[rigid-ion Morse (force field)] orthorhombic strontium stannate (space group Pnma), P = 2.5 GPa: volume = 13.1 Å³ per atom [measured: SrSnO3 (Pnma) at ambient pressure: volume 13.13 Å³/atom (diffraction)]
[HSE06@PBE] ordered Ga0.5Al0.5BAs2 (space group Pmm2): calculated direct gap E_g,dir = 1.784 eV
[LDA] Y2O3 (space group P21/m), +1.5% biaxial strain in the (010) plane: electron effective mass = 0.97 m0
[GW (G₀W₀@LDA)] ordered Zr0.5Ti0.5O2 (space group P-4m2): calculated band gap E_g = 3.86 eV [measured: Zr0.5Ti0.5O2 (alloy, Pbcn): band gap 3.65 eV (diffuse reflectance at room temperature)]
[r2SCAN] Te3MoO12 (space group P4/mmm): volume = 13.3 Å³ per atom
[PBE] ordered Hf0.25Zr0.25Ti0.5N (space group Pmmm), under biaxial strain of +1.6% in the (010) plane: density of states within about 0.2 eV of the Fermi energy = 0.429 states/eV per atom, E_strained − E_unstrained = 10.07 meV/atom, mean in-plane stress σ_∥ (positive = tensile) = 9.030 GPa
[r2SCAN] GeBi2Te4, sheet, +0.5% in-plane biaxial strain (remark: doubtful): ionization potential (IP) = 4.74 eV
[PET-OMat-S (machine-learned potential)] In5GaSbPAs4 (space group Pm): volume = 29.2 Å³ per atom
[LDA+SOC] Ga3P2As (space group P3m1): electron effective mass = 0.08 m0
[r2SCAN] LaTaO4 (lanthanum tantalate) (space group Cmmm): electron effective mass = 0.81 m0
[PBEsol] KInTi2O6 (space group P4/mmm), P = 5 GPa (remark: doubtful): hole eff. mass (directional harmonic avg.) = 1.652 m0
[PBE] ordered Hf0.5Zr0.5O2 (space group P21/m), under biaxial strain of -1.5% in the (010) plane (remark: doubtful: the differences between the cells may be largely numerical noise or rounding): hole eff. mass (directional harmonic avg.) = 1.647 m0
[PBE] BaFeO3 (space group Pm-3m), shear strain of +2.25% between the [001] and [110] directions: density of states within about 0.2 eV of the Fermi energy = 0.229 states/eV per atom, spin polarization near the Fermi level = -15.00 %, largest local spin magnetic moment μ_spin = 2.810 Bohr magnetons, E_strained − E_unstrained = 2.154 meV/atom, shear stress σ_s = 2.484 GPa
[PBE+U] Cs6V2O7 (space group P21/c): net spin moment = 0.00 μB per atom
[r2SCAN+rVV10] GaBPAs (space group R3m): volume = 16.8 Å³ per atom
[GLLB-SC] PbCdS2O6 (space group Pm): calculated band gap E_g = 4.35 eV
[vdW-DF] BaAl2TiO6 (space group R32) (remark: doubtful: it includes the strain energy of another functional's geometry): formation energy = -2.91 eV/atom
[PBE] pyrite-type ruthenium ditelluride, under biaxial strain of +2% in the (001) plane: volumetric mass density = 8.480 g/cm^3, avg. NN distance r_NN = 2.682 Å, shortest Ru–neighbor distance in the first coordination shell = 2.682 Å, maximum first-shell Ru–neighbour separation r_max = 2.720 Å, perpendicular strain ε_⊥ along the (001) normal = -0.718 % [measured: unstrained RuTe2 (pyrite, Pa-3): density 9.066 g/cm³]
[PBE+D3(BJ)] 2H-tin disulfide (space group P-3m1), under biaxial strain of +3% in the (0001) plane: lattice parameter a = 3.778 Å, cell length c = 5.622 Å, volumetric mass density = 4.369 g/cm^3, avg. NN distance r_NN = 2.613 Å, shortest S–neighbor distance in the first coordination shell = 2.613 Å, maximum first-shell S–neighbour separation r_max = 2.613 Å [measured: unstrained SnS2 (C6 (CdI2 type), P-3m1): a = 3.66 Å; unstrained SnS2 (berndtite, P-3m1): density 4.5 g/cm³ (synthetic)]
[PBE+D3(BJ)] VPtTe4 (space group P2/m), -1% biaxial strain in the (001) plane: density of states within about 0.2 eV of the Fermi energy = 0.554 states/eV per atom, spin polarization near the Fermi level = 42.83 %, largest local spin magnetic moment μ_spin = 1.535 Bohr magnetons, E_strained − E_unstrained = 1.134 meV/atom, mean in-plane stress σ_∥ (positive = tensile) = -0.660 GPa
[LDA] Cd2MnO4 (space group Fmmm): net spin moment = 0.00 μB per atom
[LDA] NiSi (space group Fm-3m): formation energy = 0.03 eV/atom [measured: NiSi (Pnma): formation enthalpy -86.3 kJ/mol]
[PBE] antifluorite copper(I) telluride, P = 6 GPa (remark: without LO-TO splitting): highest phonon wavenumber at q = 0 (without LO–TO splitting) = 138 1/cm
[r2SCAN] ordered BeSe0.75S0.25 (space group P-43m): calculated band gap E_g = 3.06 eV
[LDA] CaOsO3 (space group I4/mcm): density of states within about 0.2 eV of the Fermi energy = 0.569 states/eV per atom
[PBE+D3(BJ)] Ti2S3Te (space group P3m1), -2% biaxial strain in the (0001) plane: density of states within about 0.2 eV of the Fermi energy = 0.719 states/eV per atom, E_strained − E_unstrained = 8.748 meV/atom, mean in-plane stress σ_∥ (positive = tensile) = -3.130 GPa
[PBEsol] WZ aluminum arsenide (remark: doubtful): electron effective mass = 0.31 m0 [measured: AlAs (F-43m): electron mass 0.35 m_e (density-of-states, approximate)]
[HSE06@PBE] ZnIn2Se4 (zinc indium selenide) (space group I-4), under biaxial strain of -1% in the (001) plane: calculated band gap E_g = 1.68 eV [measured: unstrained ZnIn2Se4 (defect chalcopyrite, I-4): band gap 1.82 eV (photoelectric)]
[HSE06@PBE] NbS2Cl2 (space group C2/m), -1.6% uniaxial strain along [100]: calculated band gap E_g = 2.30 eV [measured: unstrained NbS2Cl2 (C2/m): band gap 1.89 eV (single crystal, 298 K, indirect, optical absorption)]
[PBEsol] L12 Pt3Zn (space group Pm-3m): density of states within about 0.2 eV of the Fermi energy = 0.850 states/eV per atom, average band velocity magnitude at E_F = 4.479 10⁵ m/s, Voigt–Reuss–Hill shear modulus = 82.05 GPa, Young's modulus E in the Hill approximation = 221.6 GPa, elastic stiffness coefficient c11 = 315.8 GPa, elastic stiffness coefficient c12 = 211.9 GPa
[PET-MAD-S 1.6 (machine-learned potential)] ordered Hf0.25Zr0.75O2 (space group I-42m): volume = 11.3 Å³ per atom
[HSE06] ordered LiTa0.5Nb0.5O3 (space group R3): calculated band gap E_g = 4.98 eV